First-principles data

We ran GW (G0W0 from PBE) on BaB2ZrO6 (space group R-3) and found that its theoretical band-gap energy is 6.65 eV.
We ran HSE06 on Ge2Si (space group Pmn21) and found that its theoretical band-gap energy is 1.06 eV.
When IrCS4 (space group P21/c) (+0.75% uniaxial strain along [100]) is calculated with PBE, the theoretical band-gap energy is 0.00 eV.
When Lu2Bi2AsCl (space group P3m1) (at 4 GPa) is calculated with PBE+D3(BJ), the theoretical band-gap energy is 0.00 eV.
We ran rev-vdW-DF2 on ordered GeSe0.5Te0.5 (space group Pmn21) (+2.25% shear strain between [001] and [010]) (remark: doubtful: the cells may differ in a second way, such as a distortion that only some of them made, so their differences needn't come from the stated change) and found that its theoretical band-gap energy is 0.25 eV.
When HfBaSi3O9 (space group P-6c2) is calculated with HSE06@PBE, the theoretical band-gap energy is 6.53 eV.
We ran rev-vdW-DF2 on Sn (space group Fmmm) and found that its theoretical band-gap energy is 0.00 eV. Experimentally, Sn (α, Fd-3m) has a band gap of 0.0 eV (0 K).
When a 2D sheet of GaS (gallium(II) sulfide) (+2.4% biaxial strain in its plane) is calculated with HSEsol, the theoretical band-gap energy is 2.69 eV.
When NaCl-type potassium bromide is calculated with PBEsol, the theoretical band-gap energy is 4.27 eV. When KBr (Fm-3m) is measured, the band gap is 7.4 eV.
We ran HSE06 on ordered AlP0.125As0.875 (space group Pm) and found that its theoretical band-gap energy is 2.10 eV.
When wurtzite aluminum antimonide (+1.6% biaxial strain in the (0001) plane) is calculated with PBE, the theoretical band-gap energy is 0.73 eV. In experiments on unstrained AlSb (F-43m), the band gap is 1.6 eV.
We ran LDA on HgNa2O2 (space group I4/mmm) (+2.4% shear strain between [100] and [001]) and found that its theoretical band-gap energy is 1.59 eV.
We ran PBEsol on V3ZrO8 (space group C2/m) and found that its theoretical band-gap energy is 0.00 eV.
When silicon-I is calculated with PBE, the theoretical band-gap energy is 0.61 eV. In the lab, Si (Fd-3m) shows a band gap of 1.12 eV (diamond structure).
We ran PBE on ordered CoIrGe0.5Si1.5 (space group Pm) and found that its theoretical band-gap energy is 0.00 eV.
We ran r²SCAN on Sn2Cu3Ni3 (space group Amm2) and found that its theoretical band-gap energy is 0.00 eV.
When geikielite (magnesium metatitanate) is calculated with r2SCAN+rVV10, the theoretical band-gap energy is 4.03 eV. In the lab, it shows a band gap of 3.7 eV (geikielite).
When rock-salt sodium fluoride (+1.5% shear strain between [001] and [110]) is calculated with PBE, the theoretical band-gap energy is 6.04 eV. Experiment gives unstrained NaF (Fm-3m) an optical gap of 10.71 eV.
We ran PBEsol on LiTaO3 (lithium tantalate) (space group Pnma) and found that its theoretical band-gap energy is 2.57 eV. Experiment gives LiTaO3 (R3c) a band gap of 4.5 eV (UV absorption edge).
When HgZn3SeTe3 (space group P3m1) (at 3 GPa) is calculated with HSE03, the theoretical band-gap energy is 0.66 eV.
We ran optB88-vdW on GaSc3O6 (space group R3) (on the lattice of In3GaO6) and found that its theoretical band-gap energy is 3.83 eV.
When ordered W0.5Mo0.5S0.5Se1.5 (space group Cm) (-2.4% biaxial strain in the (100) plane) is calculated with PBE+D3(BJ), the theoretical band-gap energy is 0.88 eV.
When Mg2AsBr (space group P3m1) is calculated with HSE06, the theoretical band-gap energy is 0.28 eV.
When GaAlN2 (space group R-3m) is calculated with PBE, the theoretical band-gap energy is 2.14 eV.